DFT results

crystal & space group & system & method & remark & result & expt. \\
\hline
Ba2GeSe4 & P21/m & Pb substituting for Ge, 1 in 4 & r²SCAN & - & a-axis lattice constant 7.240 Å; b-axis lattice constant 7.185 Å; unit cell dimension c 9.158 Å; average of the 4 shortest interatomic distances from the doping site 2.596 Å; ΔV$_{atom}$/V$_{atom}$ 2.275 % & - \\
monoclinic YZnGeN$_{3}$ & Cc & - & HSE06 & - & a-axis lattice constant 10.35 Å; b-axis lattice constant 5.910 Å; unit cell dimension c 5.189 Å & - \\
cubic Yb$_{4}$As$_{3}$ & - & - & r²SCAN & - & a-axis lattice constant 8.769 Å & a = 8.789 Å \\
rhombohedral silver indium selenide & R$\bar{3}$m & Bi$_{\mathrm{Se}}$, 3.85% Bi & PBEsol & - & a-axis lattice constant 3.954 Å; unit cell dimension c 19.43 Å; average of the 6 shortest interatomic distances from the doping site 2.952 Å; ΔV$_{atom}$/V$_{atom}$ 1.204 % & - \\
tetragonal Sr$_{3}$Pt$_{4}$Al$_{4}$ & I$\bar{4}$2m & Zn$_{\mathrm{Al}}$, 1 in 12 & r²SCAN & - & a-axis lattice constant 7.847 Å; unit cell dimension c 7.858 Å; average of the 7 shortest interatomic distances from the doping site 2.717 Å; ΔV$_{atom}$/V$_{atom}$ -0.108 % & - \\
Ag2CdGeS4 & Pmn21 & Be substituting for Ge, 1 in 4 & r²SCAN & - & a-axis lattice constant 7.644 Å; b-axis lattice constant 7.098 Å; unit cell dimension c 6.617 Å; average of the 4 shortest interatomic distances from the doping site 2.096 Å; ΔV$_{atom}$/V$_{atom}$ -2.393 % & - \\
tetragonal Be$_{12}$Fe & I4/mmm & - & r²SCAN & - & a-axis lattice constant 7.131 Å; unit cell dimension c 4.069 Å & a = 7.25 Å (diffraction) \\
tetragonal GaAl$_{3}$As$_{4}$ & I$\bar{4}$2m & - & r²SCAN & - & a-axis lattice constant 5.678 Å; unit cell dimension c 11.34 Å & - \\
orthorhombic HfTiZnN & Cmcm & - & r²SCAN & - & a-axis lattice constant 3.138 Å; b-axis lattice constant 16.71 Å; unit cell dimension c 4.163 Å; ρ 9.302 g cm⁻³; nearest-neighbor distance averaged over all atoms 2.215 Å; mean nearest-neighbour (NN) distance of titanium for a coordination number of 4 2.103 Å & - \\
trigonal ScAgSe$_{2}$ & P$\bar{3}$m1 & - & HSE06 & - & a-axis lattice constant 3.895 Å; unit cell dimension c 6.674 Å; ρ 5.885 g cm⁻³; nearest-neighbor distance averaged over all atoms 2.761 Å; shortest interatomic distance 2.720 Å & ScAgSe2 (orthorhombic, AgErSe2 type, P212121): density 5.33 g/cm³ (X-ray density) \\
monoclinic Mg$_{8}$Cd$_{8}$S$_{4}$AsTe$_{11}$ & C2 & - & r²SCAN & - & a-axis lattice constant 12.68 Å; b-axis lattice constant 12.67 Å; unit cell dimension c 13.90 Å & - \\
B20 RuGe & P213 & In substituting for Ru, 1 in 16 & r²SCAN & - & a-axis lattice constant 4.887 Å; average of the 13 shortest interatomic distances from the doping site 2.856 Å; ΔV$_{atom}$/V$_{atom}$ 1.882 % & - \\
tetragonal CoNi$_{3}$Cu$_{4}$ & P$\bar{4}$m2 & Mn$_{\mathrm{Co}}$, 1 in 4 & r²SCAN & - & a-axis lattice constant 3.561 Å; unit cell dimension c 7.006 Å; average of the 12 shortest interatomic distances from the doping site 2.531 Å; ΔV$_{atom}$/V$_{atom}$ 0.554 % & - \\
In2HfSe3 & P21/m & - & rVV10 & - & a-axis lattice constant 8.194 Å; b-axis lattice constant 3.915 Å; unit cell dimension c 10.70 Å & - \\
barium lanthanum ruthenium oxide (Ba₂LaRuO₆) & R-3, No. 148 & C replacing O, substitution level 1/18 & r²SCAN & not the ground state & a-axis lattice constant 6.072 Å; unit cell dimension c 14.93 Å; average distance from the dopant site to its nearest neighbor 1.679 Å; ΔV$_{atom}$/V$_{atom}$ 1.442 % & - \\
monoclinic MnCoFe$_{6}$Pd$_{2}$Ni$_{2}$ & Pm & - & PBEsol & doubtful & a-axis lattice constant 4.422 Å; b-axis lattice constant 2.546 Å; unit cell dimension c 12.38 Å; ρ 9.281 g cm⁻³; nearest-neighbor distance averaged over all atoms 2.477 Å; interaxial angle β in the conventional cell 90.25 degrees & - \\
Ca₂AuN & Cmcm & - & r²SCAN & - & a-axis lattice constant 3.528 Å; b-axis lattice constant 18.19 Å; unit cell dimension c 4.929 Å; ρ 6.113 g cm⁻³; nearest-neighbor distance averaged over all atoms 2.521 Å; shortest interatomic distance 2.393 Å & a = 3.581, b = 18.064, c = 4.919 Å (diffraction, on the paper's own axes) \\
CuAu-I-type PtMn & - & Pd$_{\mathrm{Mn}}$, 1 in 16 & PBEsol & not the ground state & a-axis lattice constant 2.850 Å; unit cell dimension c 3.541 Å; average of the 12 shortest interatomic distances from the doping site 2.744 Å; ΔV$_{atom}$/V$_{atom}$ -0.166 % & - \\
scheelite-type zirconium germanate & - & Co$_{\mathrm{Zr}}$, 10% Co & HSE06 & - & a-axis lattice constant 4.843 Å; unit cell dimension c 10.54 Å; average of the 8 shortest interatomic distances from the doping site 2.142 Å; ΔV$_{atom}$/V$_{atom}$ -0.899 % & - \\
monoclinic HgZn$_{2}$Te$_{3}$ & Pm & Al$_{\mathrm{Zn}}$ (site 4 of 4), 1 in 8 & r²SCAN & - & a-axis lattice constant 7.755 Å; b-axis lattice constant 4.433 Å; unit cell dimension c 10.90 Å; average of the 4 shortest interatomic distances from the doping site 2.695 Å; ΔV$_{atom}$/V$_{atom}$ 1.627 % & - \\
rhombohedral Ag$_{2}$NiO$_{2}$ & R$\bar{3}$m & - & PBEsol & - & a-axis lattice constant 2.861 Å; unit cell dimension c 24.80 Å & a = 2.915, c = 24.092 Å (diffraction) \\
tetragonal BaIn$_{3}$Bi & I4mm & - & PBEsol & - & a-axis lattice constant 4.880 Å; unit cell dimension c 13.40 Å; ρ 7.190 g cm⁻³; nearest-neighbor distance averaged over all atoms 3.106 Å; shortest interatomic distance 2.931 Å & - \\
cubic magnesium oxide & Fm$\bar{3}$m & As$_{\mathrm{Mg}}$, 1 in 27 & r²SCAN & - & a-axis lattice constant 4.236 Å; average of the 6 shortest interatomic distances from the doping site 2.260 Å; ΔV$_{atom}$/V$_{atom}$ 2.286 % & - \\
chalcopyrite zinc tin arsenide & - & Ni$_{\mathrm{Sn}}$, 1 in 8 & r²SCAN & - & a-axis lattice constant 5.842 Å; unit cell dimension c 11.50 Å; average of the 4 shortest interatomic distances from the doping site 2.306 Å; ΔV$_{atom}$/V$_{atom}$ -3.030 % & - \\